{"formula": "tetragonal SnTiBa2O6", "sg": "P4/mmm, No. 123", "xc": "DFT-LDA", "calculated lowest direct band-gap energy E_dir [eV]": 1.960}
{"formula": "2H-carborundum", "case": "(0001) in-plane biaxial strain of +2%, no out-of-plane cell relaxation", "xc": "HSE06@PBE", "calculated lowest direct band-gap energy E_dir [eV]": 4.804, "expt.": "unstrained SiC (cubic, F-43m): smallest direct gap = 6.0 eV (300 K)"}
{"formula": "orthorhombic VCu3Se2S2", "sg": "Cmm2, No. 35", "case": "+2.4% biaxial strain parallel to (010)", "xc": "HSE06 hybrid DFT", "calculated lowest direct band-gap energy E_dir [eV]": 2.138}
{"formula": "2H-gallium monosulfide", "case": "relaxed from P63/mmc", "xc": "GW (G₀W₀@PBE)", "calculated lowest direct band-gap energy E_dir [eV]": 2.769, "expt.": "smallest direct gap = 3.05 eV"}